First-principles data

intermetallic Ir$_{3}$Pt [#221] / PBEsol / enthalpy of formation: 0.09 eV per atom
ilmenite-type LiTaO$_{3}$ [#148] / PBE / V/N: 11.6 Å3/atom [measured: LiTaO3 (R3c): volume = 10.57 Å³/atom (293 K, diffraction)]
HfTiN2Cl2 [Pmm2], sheet, 1 layer / rev-vdW-DF2 / calculated band gap: 1.02 eV
aluminum niobium nitride (AlNbN$_{2}$) [#166], (11$\bar{2}$0) surface, 8.7 Å film / PBEsol / average DOS within approximately ±0.2 eV of the Fermi level: 0.263 states/eV per atom